First-principles data

Compound & Space group & System & Theory & Remark & Result & measured \\
\hline
LiO & P42/mnm, no. 136 & under an applied pressure of 5 GPa & HSE & - & computed Eg^dir 5.998 eV & LiO (P63/mmc) at ambient pressure: optical gap 3.0 eV (powder, 295 K, UV/Vis diffuse reflectance) \\
CuLiS & F-43m, no. 216 & - & PET-OMat-S (machine-learned potential) & without LO-TO splitting & top zone-centre optical mode 366 cm-1 & - \\
rutile HfO2 & - & (001) in-plane biaxial strain of +1% & HSE & - & computed electronic band gap 5.54 eV & unstrained HfO2 (phase not stated): band gap 5.8 eV \\
AlCuPtRu & P42/mmc, no. 131 & - & AM05+SOC & - & total magnetic moment per atom 0.06 μ_B/atom & - \\
L12 Ir3Ti & - & under biaxial strain of +2% in the (001) plane, other dimensions fixed & r²SCAN & without LO-TO splitting & top zone-centre optical mode 186 cm-1 & - \\
AlMnNiW & F-43m, no. 216 & +3% [001]/[110] shear strain & vdW-DF-C09 & - & near-Fermi-level density of states (DOS, window half-width ≈ 0.2 eV) 1.166 states/eV per atom; mean magnitude of the group velocity on the Fermi surface 2.484 10⁵ m/s; elastic strain energy 4.471 meV per atom; shear stress 3.805 GPa & - \\
Cu2ZnSiSe4 & I-42m & - & LDA & - & average volume per atom 20.1 Å³ per atom & - \\
H6Na2O6Pt & P-3, no. 147 & - & HSE06+D3 & - & average volume per atom 8.8 Å³ per atom & volume 9.33 Å³/atom (diffraction) \\